Computed values

When Cu3SbF12 (Im-3m) is calculated with r2SCAN meta-GGA, the bulk modulus B0 is 92 GPa.
We ran HSE06 hybrid DFT on LiZnCrF6 (lithium zinc chromium fluoride) (P-31c) and found that its theoretical minimum vertical gap between the valence and conduction bands is 5.71 eV.
We ran r2SCAN+rVV10 on FrZnAmSe3 (francium zinc americium selenide) (Cmcm) and found that its EFG Vzz (Fr) is 13.0 ×10²¹ V/m², its EFG asymmetry parameter η at the Fr site is 0.70, its EFG Vzz (Zn) is -3.71 ×10²¹ V/m², its EFG asymmetry parameter η at the Zn site is 0.04, its absolute value of the nuclear quadrupole coupling constant of zinc is 10.9 MHz and its highest ν_NQR(Zn) is 3.28 MHz.
We ran r2SCAN+rVV10 on YHBr3 (P2/c) and found that its H–H nearest-neighbor distance is 0.75 Å and its Y–Br nearest-neighbor distance is 2.75 Å.
When intermetallic WRu5Ga4 (P4/mmm) is calculated with r2SCAN meta-GGA, the ΔEf is -0.29 eV per atom.
We ran r2SCAN meta-GGA on Y3CuSi2 (yttrium copper silicide) (Pnma) and found that its EFG Vzz (Cu) is 3.98 ×10²¹ V/m², its EFG asymmetry parameter η at the Cu site is 0.34, its absolute value of the nuclear quadrupole coupling constant of copper is 21.2 MHz and its highest ν_NQR(Cu) is 10.8 MHz.
When intermetallic Ni2PtIn (P4/mmm) is calculated with r2SCAN meta-GGA, the mean atomic volume is 13.9 Å^3/atom.
When Ca2Ni3Ge2 (calcium nickel germanide) (C2/m) is calculated with r2SCAN meta-GGA, the EFG Vzz (Ca) is 2.88 ×10²¹ V/m², the EFG asymmetry parameter η at the Ca site is 0.99, the absolute value of the nuclear quadrupole coupling constant of calcium is 2.84 MHz, the highest ν_NQR(Ca) is 0.544 MHz, the EFG Vzz (Ge) is -3.54 ×10²¹ V/m² and the EFG asymmetry parameter η at the Ge site is 0.62.
We ran r2SCAN+rVV10 on C12H13BN8 (P21) and found that its pressure coefficient of the band gap dE_g/dP is -9.0 meV/GPa, its theoretical band-gap deformation potential dE_g/d ln V is 0.13 eV, its theoretical volume deformation potential of the minimum direct band gap is -0.29 eV and its bulk modulus (K) is 14.0 GPa.
When Li3Ni2SbO6 (C2/m) is calculated with r2SCAN+U, the max. atomic-sphere spin moment ms is 1.69 μ_B. As measured, it has an ordered moment of 1.62 μB (for Ni, at a low temperature, by neutron diffraction, on a powder).
When Sc3GaB4 (Pmmm) is calculated with r2SCAN meta-GGA, the imaginary part of the interband dielectric function at 3 eV is 12 and the imaginary part of the interband dielectric function at 5 eV is 9.5.
We ran r2SCAN meta-GGA on intermetallic Li3ZnGa (P21/m) and found that its electronic density of states at the Fermi level N(EF) is 0.23 per eV per atom.